First-principles data

InHf4C2Sb (space group P-6m2)
functional: r2SCAN
E_form: -0.86 eV per atom

Ge8Bi2AsP3 (space group Pm)
functional: LDA
E_form: 0.15 eV per atom

Ba6Zn2CdIn3 intermetallic (space group Immm)
functional: mBEEF
remark: doubtful: it includes the strain energy of another functional's geometry
E_form: -0.38 eV per atom

GdMnRuPb2 intermetallic (space group I-4m2)
functional: PET-OMat-S (machine-learned potential)
E_form: 0.13 eV per atom

CuSiPS (space group R3m)
functional: r2SCAN
E_form: -0.43 eV per atom

LiIrSn2 (space group Cmcm)
functional: SCAN
remark: doubtful: it includes the strain energy of another functional's geometry
E_form: -0.39 eV per atom

In6N3PAs2 (space group P3m1)
functional: r2SCAN
E_form: -0.03 eV per atom

PuGa2 (space group P6/mmm)
functional: SevenNet-l3i5 (machine-learned potential)
E_form: -0.50 eV per atom
measured: formation enthalpy -189.9 kJ/mol, or -0.6562 eV/atom (solution calorimetry)

C8H6N2O2Te4 (space group P-1)
functional: HSE06+D3(BJ)
remark: doubtful: it includes the strain energy of another functional's geometry
E_form: 0.06 eV per atom

Pb2IrBiO6 (space group R-3)
functional: PBEsol
E_form: -1.02 eV per atom

BAlPSb (space group P-4m2)
functional: PET-OMAD-S (machine-learned potential)
E_form: 0.06 eV per atom

Ga2Se2Te (space group R3m)
functional: optPBE-vdW
E_form: -0.33 eV per atom